In the lab, SnSSe (alloy, P-3m1) shows a band gap of 1.59 eV (nanostructure, diffuse reflectance). HSE06 predicts that Janus SnSSe (space group P3m1) (+3.6% uniaxial strain along [11-20]) has a computed band gap of 1.14 eV.
PBE gives zincblende CdSe (+0.5% uniaxial strain parallel to [110]) an energy relative to the unstrained cell of 0.097 meV/atom and a uniaxial stress, positive in tension of 0.208 GPa.
SCAN predicts that Hf2TiVN4 (space group Cmmm) (+1% biaxial strain in the (001) plane) (remark: doubtful) has a density of states within about 0.2 eV of the Fermi level of 0.281 states/eV per atom, a spin polarisation near the Fermi level of -46.32 %, a largest spin moment on one atom of 2.124 μB, an energy relative to the unstrained cell of 3.784 meV/atom and a mean in-plane stress, positive in tension of 5.745 GPa.
r2SCAN predicts that Bi₂Ru₂O₇ pyrochlore ((110)-plane biaxial strain: -1%) has a volume of 12.2 Å³/atom.
r2SCAN predicts that KTl₂CrF₆ (space group Fm3̄m, #225) has a computed gap between filled and empty bands at the mesh's k-points, which can be wider than the band gap (0 if under 0.1 eV) of 3.16 eV.
LDA predicts that NbMoS₄ (space group P3̄m1, #164) ((0001)-plane biaxial strain: +1.6%) (remark: doubtful: the average over energy may be far from the value at the Fermi level itself, and can even change the other way) has a density of states within about 0.4 eV of the Fermi level of 0.363 states/eV per atom.
PBE0@PBE predicts that ordered MgSn₀.₅Ge₀.₅O₂ (space group Cm, #8) (-3% uniaxial strain parallel to [100]) has a computed smallest direct gap of 3.913 eV.
WC predicts that ZrCo₆Ge₃Si₃ (space group P6̄m2, #187) (+1.6% uniaxial strain parallel to [11̄00]) has a density of states within about 0.4 eV of the Fermi level of 0.686 states/eV per atom.
PBEsol gives Cs₃Cl₂Br (space group Immm, #71) (-3.6% strain along [100], no Poisson relaxation) a static dielectric constant of 5.7.
Measurements on NaS (P-62m) find a = 7.629, c = 5.394 Å (α, Na2O2 type, X-ray diffraction) and a density of 2.01 g/cm³ (α, Na2O2 type). PBE gives alpha-NaS a lattice constant a of 7.672 Å, a lattice constant c of 5.383 Å, a density of 1.999 g/cm³, a mean distance to the nearest neighbour of 2.527 Å and a shortest distance from Na to another atom of 2.860 Å.
In experiments on unstrained Sr2SnO4 (K2MgF4 type, I4/mmm), a = 4.037, c = 12.53 Å. PBEsol gives Ruddlesden-Popper Sr2SnO4 (space group I4/mmm) (-2% biaxial strain in the (100) plane) a lattice constant c of 12.30 Å, a density of 5.930 g/cm³, a mean distance to the nearest neighbour of 2.107 Å, a shortest distance from Sn to its first shell of neighbours of 1.987 Å, a longest distance from Sn to its first shell of neighbours of 2.051 Å and a strain normal to the (100) plane of 1.171 %.
LAK predicts that ordered GaP₀.₇₅Sb₀.₂₅ (space group Amm2, #38) (+1.5% uniaxial strain parallel to [100]) has a volume of 23.4 Å³/atom.
PBEsol gives Sr₂BiNbO₆ (space group I4/m, #87) (at 5 GPa) a lattice constant a of 5.761 Å, a lattice constant c of 8.495 Å, a density of 6.751 g/cm³, a mean distance to the nearest neighbour of 2.118 Å, a shortest distance from Sr to its first shell of neighbours of 2.551 Å and a longest distance from Sr to its first shell of neighbours of 2.551 Å.
LDA predicts that ScGe2SbS5 (space group P3m1) has a volume of 20.0 Å³/atom.
PBE predicts that PrTiO₃ (space group R3̄c, #167) has a computed band gap of 0.00 eV.
PBEsol predicts that a sheet of HfTiSe2Te2 (+2.4% uniaxial strain in its plane, at right angles to a shortest lattice vector) has a work function of 5.04 eV.
MACE-MPA-0 (machine-learned potential) predicts that RuBiFe2O6 (space group R3) has a shear modulus (Hill average) of 35.76 GPa, a Young's modulus (Hill average) of 96.83 GPa, an elastic constant C11 of 176.7 GPa, an elastic constant C12 of 94.35 GPa, an elastic constant C13 of 83.81 GPa and an elastic constant C33 of 132.7 GPa.
HSE06@PBE gives KYSn2O6 (space group Amm2) (started as Cm) a computed band gap of 3.19 eV.
rev-vdW-DF2 gives YCl (space group F4̄3m, #216) a density of states within about 0.2 eV of the Fermi level of 1.224 states/eV per atom, a mean Fermi velocity of 2.230 10⁵ m/s and an energy relative to the R-3m structure of 520.7 meV/atom.
SevenNet-0+D3(BJ) (machine-learned potential) predicts that Mg₂HfSiO₆ (space group R3, #146) has an elastic constant C44 of 77.62 GPa, a Poisson's ratio (Hill average) of 0.270, a longitudinal speed of sound in a polycrystal of 6.894 km/s, a transverse speed of sound in a polycrystal of 3.868 km/s and an elastic Debye temperature of 593.8 K.
PBE predicts that RuIr (space group P-6m2) (-3.6% biaxial strain in the (0001) plane) (remark: doubtful) has an energy relative to the unstrained cell of 86.91 meV/atom.
revTPSS gives Heusler LuCu2In (space group Fm-3m) a computed band gap of 0.00 eV.
PET-OMAD-S (machine-learned potential) predicts that Li₂CrO₄ (space group Cmcm, #63) has a lowest optical phonon at the zone centre (negative if imaginary) of 80.42 cm⁻¹.
PBEsol gives Sc2AlN3 (space group P-3m1) a formation energy of -1.80 eV/atom.